Calculated properties

C2HfSi (space group P6_3mc, hexagonal)
functional: rVV10
calculated energy gap: 1.09 eV

Bi3SbTe6, freestanding sheet
functional: LAK
remark: doubtful: it includes the strain energy of another functional's geometry
formation energy: -0.07 eV per atom

BCo3Nb3 (space group Fd-3m, cubic)
functional: GGA-PBE
cell length a: 11.46 Å

rock-salt TiN (space group Fm-3m)
functional: GFN1-xTB (tight binding)
volume per atom: 9.2 Å³ per atom
experiment: volume = 9.49 Å³/atom (diffraction)